Ga3AlPAs3 (space group P3m1, trigonal) by HSE06 hybrid DFT => calculated band gap 1.6 eV
(100)-oriented Co2Pt surface (space group C2/m, monoclinic), 11.6 Å thin film by r2SCAN meta-GGA => calculated band gap 0.0 eV
(101)-oriented Nb4NiP surface (space group P4/mcc, tetragonal), 5.8 Å thin film by HSE06 hybrid DFT => calculated band gap 0.0 eV
ordered Cd0.6Hg0.4Se (space group Imm2, orthorhombic) by DFT (PBEsol) => calculated band gap 0.0 eV
Hf3Ti2In (space group Cmmm), (010) surface, 13.2 Å film by HSE06 hybrid DFT => calculated band gap 0.0 eV
W3Mo2S7Se3 (space group Cm, monoclinic), 2D form, N = 2 layers by HISS+SOC => calculated band gap 1.4 eV
(010)-oriented ordered Ga0.5Al0.5N surface (space group Pna21, orthorhombic), 9.4 Å thin film by HSE06 hybrid DFT => calculated band gap 3.7 eV
(11-20)-oriented Au2Cu2Sn3Bi surface (space group P3m1, trigonal), 8.6 Å thin film by r2SCAN meta-GGA => calculated band gap 0.0 eV
MgSc2Ir, (110) thin film, ≈9-Å-thick layer with the outermost Ir substituted by Rh, indices in the ordered crystal's lattice basis by HISS => calculated band gap 0.0 eV
Mg3Pt2PdGa3 (space group P-62m, hexagonal) by HSEsol => calculated band gap 0.0 eV
(110)-oriented TiIrCuAl surface (space group F-43m, cubic), 10.7 Å thin film by DFT-LDA => calculated band gap 0.0 eV
SnMoSe4 (space group Cm, monoclinic), 2D form, N = 4 layers by rVV10 => calculated band gap 0.0 eV
ZnGa4Al5 (space group P2/m) by HSEsol => calculated band gap 0.0 eV
Ba2HgAsSb (space group P21/m, monoclinic) by SCAN => calculated band gap 0.4 eV
Mg4CuO5 (space group I4/mmm), (110) surface, 4.2 Å film by r2SCAN meta-GGA => calculated band gap 0.2 eV
RuPt5 (space group P4/mmm, tetragonal) by HSE12 => calculated band gap 0.0 eV
alpha-LiGaO2 (space group R-3m) by evGW0@r2SCAN => calculated band gap 6.7 eV; vs experiment: LiGaO2 (Pna21): optical gap = 5.6 eV (at an unstated temperature, on a sample made by ion exchange)
Mg2Pt5P2 (space group P4/mmm, tetragonal) by DFT-LDA => calculated band gap 0.0 eV
Ba2La2SbAs (space group Cmcm, orthorhombic) by HSE06 hybrid DFT => calculated band gap 0.0 eV
PdNi2Zn3 (space group P4/mmm, tetragonal) by r2SCAN meta-GGA => calculated band gap 0.0 eV
(11-20)-oriented K2PbSnAs2 surface (space group P3m1, trigonal), 10.5 Å thin film by HSE06 hybrid DFT => calculated band gap 0.9 eV
(11-20)-oriented ZrCuGa surface (space group P-6m2, hexagonal), 8.3 Å thin film by HISS => calculated band gap 0.0 eV
(110)-oriented Ba8Pt3Pd2 surface (space group C2/m, monoclinic), 15.3 Å thin film by BEEF-vdW => calculated band gap 0.0 eV
CoAlCl6 (space group C2, monoclinic), 2D form, N = 2 layers by r2SCAN+rVV10 => calculated band gap 2.0 eV
(11-20)-oriented TiMnSb surface (space group P63/mmc, hexagonal), 4.5 Å thin film by DFT-LDA (remark: doubtful) => calculated band gap 0.0 eV
CaThI6 (space group C2/m, monoclinic), 2D form, N = 3 layers by rVV10 => calculated band gap 2.6 eV
Pb4CdS5 (space group Immm) by rev-vdW-DF2 => calculated band gap 0.6 eV
(100)-oriented La2Cr2CSi2 surface (space group I4/mmm, tetragonal), 9.9 Å thin film by HSE06 hybrid DFT => calculated band gap 0.0 eV
CdHg2S3 (space group I-4m2), (100) surface, 6.2 Å film by HSE06 hybrid DFT => calculated band gap 1.9 eV
MoIr, (110) thin film, thickness ≈ 10 Å, indexed as {100} in the underlying cubic cell, Co substituted for the outermost Ir by HSEsol => calculated band gap 0.0 eV
gallium antimonide (space group I-4m2, tetragonal) by HSEsol => calculated band gap 0.0 eV; vs experiment: GaSb (phase not stated): band gap = 0.67 eV (near room temperature)
Cs2AgPbBr6 (space group I4/m, tetragonal) by HSE06 hybrid DFT => calculated band gap 0.0 eV